Calculated properties

| compound | space group | experiment | method | remark | result |
|---|---|---|---|---|---|
| intermetallic YCu4In | F-43m, no. 216 | - | the RPA on formation and cohesion (on PBEsol's orbitals) | from fcc In | formation energy by the RPA -0.35 eV per atom |
| intermetallic GdPt2HgIn6 | I4/mmm, no. 139 | - | r²SCAN | - | magnetic moment 0.0 μB per atom |
| vanadium chromium phosphide V2CrP3 | P6322, no. 182 | - | PBEsol | - | density 5.46 g/cm³; states at Fermi level 0.51 per eV per atom |
| strontium chromium rhenium oxide double perovskite | I4/m, no. 87 | - | r²SCAN+rVV10 | - | volume 12 Å³ per atom |
| CuFe2(CN)3 | Cmc21, no. 36 | - | r²SCAN | - | formation energy 0.4 eV per atom |
| AgAl3As2Se2 | P-4m2, no. 115 | - | r²SCAN | - | volume 24 Å³ per atom |
| lanthanum magnesium hafnium oxide La2MgHfO6 | I4/m, no. 87 | - | PBE | - | density 7.22 g/cm³; energy above competing phases 61 meV/atom; cohesive energy 6.78 eV/atom |
| ScTaO4 | I-4m2 | - | HSE06 | - | theoretical least direct gap 4.57 eV; density 6.11 g/cm³; energy above competing phases 12 meV/atom |
| CsCu2I2Br | Cmcm, no. 63 | - | HSE06 | - | theoretical band gap 3.2 eV |
| YOBr | P4/nmm | - | G₀W₀@r²SCAN, before the exciton | - | theoretical band gap by G0W0, before the exciton 6.90 eV |
| CsGa3As2S2 | I-4m2, no. 119 | - | HSE06 | - | theoretical least direct gap 1.78 eV |
| chromium oxide bromide | Pmmn, no. 59 | volume = 17.40 Å³/atom (diffraction) | r²SCAN+U | - | volume 18 Å³ per atom |
| CrHfTaO6 | P312 | - | PBE | - | density 8.13 g/cm³; energy above competing phases 36 meV/atom; cohesive energy 6.93 eV/atom |
| pyrochlore Y2V2O7 | - | - | r²SCAN+U | - | theoretical band gap 0.5 eV |
| MnS2O7 | C2, no. 5 | - | r²SCAN+rVV10 | - | volume 13 Å³ per atom |
| indium oxide hydroxide | Pmn21, no. 31 | optical gap = 3.7 eV (at an unstated temperature, by diffuse reflectance, on a powder), density = 6.25 g/cm³ (X-ray density) | HSE06 | - | theoretical least direct gap 3.55 eV; density 6.12 g/cm³; energy above competing phases 6 meV/atom |
| potassium barium copper oxide KBa3CuO4 | I4mm, no. 107 | - | PBE | - | magnetic moment 0.0 μB per atom |
| Ti2CSb2 | P63/mmc, no. 194 | - | PBE | - | formation energy -0.6 eV per atom |
| LiEuS2 | R-3m | - | r²SCAN | - | formation energy -1.8 eV per atom |
| hexagonal perovskite Ba3MgSb2O9 | - | - | diffusion Monte Carlo on cohesion (with LDA's fixed nodes, against r²SCAN) | - | correction by diffusion Monte Carlo to the cohesive energy -0.03 eV per atom |
| HB3O5 | P21, no. 4 | - | r²SCAN | - | density 3.08 g/cm³; energy above competing phases 83 meV/atom; cohesive energy 6.12 eV/atom |
| copper palladium oxide CuPdO2 | Pmmm, no. 47 | - | r²SCAN | - | formation energy -0.7 eV per atom |
| cobalt palladium fluoride CoPd2F9 | C2, no. 5 | - | r²SCAN+U | - | magnetic moment 0.2 μB per atom |
| silver gold iodide AgAuI2 | C2/m, no. 12 | - | r²SCAN+rVV10 | - | magnetic moment 0.0 μB per atom |
| Li2CoAlO4 | C2/m | - | r²SCAN+U | - | volume 8 Å³ per atom |
| vanadium chromium boride V3Cr2B12 | P6/mmm, no. 191 | - | r²SCAN | - | volume 8 Å³ per atom |
| lanthanum sulfobromide | P21/c, no. 14 | - | PBE | - | magnetic moment 0.0 μB per atom |
| sodium aluminum dioxide | P63/mmc, no. 194 | - | r²SCAN | - | shear modulus 99 GPa; Young's modulus 243 GPa |
| hafnium osmium antimonide Hf2Os3Sb2 | R3m, no. 160 | - | rev-vdW-DF2 | - | magnetic moment 0.0 μB per atom |
| CaYNiSi2 | C2/m | - | r²SCAN | - | density 4.15 g/cm³; cohesive energy 4.70 eV/atom; states at Fermi level 0.37 per eV per atom |
| cesium scandium indium fluoride Cs2ScInF6 | Fm-3m, no. 225 | - | r²SCAN | - | electronic permittivity by r2SCAN 2.70 |
| rock-salt caesium fluoride | Fm-3m, no. 225 | volume = 27.11 Å³/atom (diffraction) | HSE06 | - | volume 28 Å³ per atom |